Zr3NiRhPdAl3 (P-6) / r2SCAN meta-GGA / reflectance dip wavelength: 670 nm / reflectance at the dip: 56 %
Sr3Mg2P4 (C2/m) / r2SCAN meta-GGA / incompressibility: 53 GPa
BaAu6Bi2 (Immm) / r2SCAN+rVV10 / imaginary part of the interband dielectric function at 3 eV: 13 / imaginary part of the interband dielectric function at 5 eV: 5.4
CaIn2Bi (I-4m2) / r2SCAN+rVV10 / D(EF): 0.38 per eV per atom
PdZnIn (Cmcm) / r2SCAN meta-GGA / nearest-neighbour Pd–Zn distance: 2.58 angstrom / nearest-neighbour Pd–In distance: 2.81 angstrom
SrVTeO6 (P312) / r2SCAN meta-GGA / effective mass of conduction electrons within the a–b plane: 12 m₀
PtAuBi4 (P2_1/c) / r2SCAN+rVV10 / plasma energy ħω_p: 4.41 eV / root-mean-square Fermi velocity: 6.45 ×10⁵ m/s / figure of merit ρ0λ: 17.5 ×10⁻¹⁶ Ω m² / min. plasma freq.: 4.26 eV / maximum plasma frequency: 4.51 eV / ρλ product along the best axis: 16.9 ×10⁻¹⁶ Ω m²
Pd7SnBi2P2 (I4/mmm) / r2SCAN meta-GGA / Pd 4d orbital occupancy per atom: 9.2 / occupied Pd 4d band centre relative to EF: -3.55 eV / Sn 5s orbital occupancy per atom: 1.4 / occupied Sn 5s band centre relative to EF: -7.89 eV / Sn 5p orbital occupancy per atom: 2.6 / occupied Sn 5p band centre relative to EF: -4.31 eV
CrCoRh2 (I4/mmm) / r2SCAN meta-GGA / shear modulus G: 112 GPa / modulus of elasticity in tension: 282 GPa / Poisson ratio (ν): 0.26 / density ρ: 9.99 g/cc / K: 193 GPa / AU: 0.78
C6H12CuN2O8 (Fdd2) / r2SCAN+rVV10 / valence band effective density of states Nv at 300 K: 1.9e+20 per cm³ / energy offset ΔE to the next same-spin valence band: 0.05 eV / E_VBM − E_VBM(opposite spin): 0.22 eV
CePu2O6 (P-3m1) / r2SCAN meta-GGA / nearest-neighbour Pu–O distance: 2.33 angstrom / nearest-neighbour Ce–O distance: 2.34 angstrom
ZrTiRh (P4/nmm) / r2SCAN meta-GGA / E_f: -0.6 eV per atom
Sr16Ru15O48 (P-1) / r2SCAN meta-GGA / incompressibility: 169 GPa
C8H16CuN8Ni (P-1) / r2SCAN+rVV10 / electron effective mass at 13° from the b axis: 18 m₀ / electron effective mass at 22° from c*: 40 m₀
FeTe3O7Cl (P2_1/c) / r2SCAN+U+rVV10 / hole effective mass at 8° from the c axis: 2.9 m₀ / b-axis hole mass mh,b: 4.5 m₀ / hole eff. mass (8° from bc-plane normal): 16 m₀
Ba3Zn2Sn4 (C2/m) / r2SCAN meta-GGA / incompressibility: 39 GPa
Cs2Cu3AcF12 (R-3m) / r2SCAN meta-GGA / volume: 16 Å³ per atom
plutonium tetraiodide (P-1) / r2SCAN+rVV10 / hole effective mass along c: 0.79 m₀ / effective hole mass at 13 degrees from the direction perpendicular to the a–c plane: 9.1 m₀ / hole eff. mass (9° from bc-plane normal): 16 m₀
Ca2Cu7Al (P-4m2) / r2SCAN meta-GGA / Vzz(Ca): 1.27 ×10²¹ V/m² / Ca-site field-gradient asymmetry parameter: 0.31 / Ca quadrupolar coupling constant CQ (absolute value): 1.25 MHz / maximum calcium nuclear quadrupole resonance (NQR) frequency: 0.265 MHz / Vzz(Al): -0.88 ×10²¹ V/m² / Al-site field-gradient asymmetry parameter: 0.00
W2Cr3Mn (R-3m) / r2SCAN meta-GGA / E_f: 0.2 eV per atom
HfTiW (Imma) / r2SCAN meta-GGA / real part ε1 of the complex permittivity for 633 nm light: 7.6 / ε2 at 633 nm: 23
HgRuF5 (C2/c) / r2SCAN+rVV10 shifted to the HSE06 gap / calculated absorption onset energy minus bandgap: 0.21 eV / photon energy at which the direct absorption coefficient reaches 10 μm⁻¹: 1.98 eV / theoretical maximum power conversion efficiency of a 0.5 μm thick solar cell from direct absorption: 22.3 %
Zr2Mn3Ni (R-3m) / r2SCAN meta-GGA / plasma energy ħω_p: 3.18 eV / root-mean-square Fermi velocity: 3.39 ×10⁵ m/s / figure of merit ρ0λ: 18.2 ×10⁻¹⁶ Ω m² / min. plasma freq.: 3.06 eV / maximum plasma frequency: 3.40 eV / ρλ product along the best axis: 16.9 ×10⁻¹⁶ Ω m²
Mg3Ni20B6 (Fm-3m) / r2SCAN meta-GGA / volume: 10 Å³ per atom; vs observed: volume 10.18 Å³/atom (diffraction)
BiNi2O4 (Fd-3m) / r2SCAN+U / local magnetic moment on Bi: -0.05 μ_B / local magnetic moment on Ni: 1.65 μ_B / local magnetic moment on O: -0.05 μ_B
C16H14Cl2Cu2N2O2 (P2_1/c) / r2SCAN+rVV10 / volume: 10 Å³ per atom
Zr5TaC6 (C2/m) / r2SCAN meta-GGA / nearest-neighbour Ta–C distance: 2.28 angstrom / nearest-neighbour Zr–C distance: 2.33 angstrom
Ta8B11 (Imm2) / r2SCAN meta-GGA / imaginary part of the interband dielectric function at 3 eV: 17 / imaginary part of the interband dielectric function at 5 eV: 11
Y12Ni6Si (Im-3) / r2SCAN meta-GGA / μ0M: 0.038 T / spin polarization ratio at the Fermi level: -9 %
TaNiAu (Imm2) / r2SCAN meta-GGA / interband ε2 averaged over 800–2500 nm: 20
Rb2IrBr2F4 (I4/mmm) / r2SCAN meta-GGA / valence band effective density of states Nv at 300 K: 1.5e+20 per cm³ / energy offset ΔE to the next same-spin valence band: 0.00 eV / E_VBM − E_VBM(opposite spin): 0.20 eV
MnGaSn2S5 (Cmc2_1) / r2SCAN+rVV10 / incompressibility: 27 GPa